Computed values

When C4Cl4S3 (space group P-1) (at 2 GPa) is calculated with rVV10, the volume per atom is 18 Å3/atom. Measurements on C4Cl4S3 (P-1) at ambient pressure find a volume of 21.18 Å³/atom (180 K, diffraction).
When C8H6N2O2S4 (space group P-1) (at 1 GPa) is calculated with r2SCAN+rVV10, the mh* (harmonic average over directions) is 0.737 mₑ.
We ran r2SCAN+D3(BJ) on C11H12FIN4O3 (space group P1) (remark: without LO-TO splitting) and found that its top zone-centre optical mode is 3726 cm-1.
We ran MACE-MPA-0+D3(BJ) (machine-learned potential) on O6 Pd2 Zr1 (space group P-31m) (remark: without LO-TO splitting) and found that its top zone-centre optical mode is 688 cm-1.
When Co1 Ta2 (space group I4/mcm) is calculated with HSE06 hybrid DFT, the volume per atom is 15 Å3/atom. As measured, Co1 Ta2 (I4/mcm) has a volume of 15.49 Å³/atom (diffraction).
We ran DFT (PBEsol) on AuCdAlTe3 (space group Cm) and found that its D_calc is 6.395 g/cm³, its average nearest-neighbour interatomic distance is 2.668 Å, its unit-cell edge length a is 14.69 Å, its b-axis length is 4.458 Å, its lattice parameter c is 6.314 Å and its angle β between the conventional lattice vectors a and c is 115.4 °.
We ran r2SCAN meta-GGA on Al5 As4 Ga3 N4 (space group Cm) and found that its volume per atom is 17 Å3/atom.
We ran r2SCAN+D3(BJ) on Mo1 Nb1 Se4 (space group P-3m1) and found that its volume per atom is 21 Å3/atom.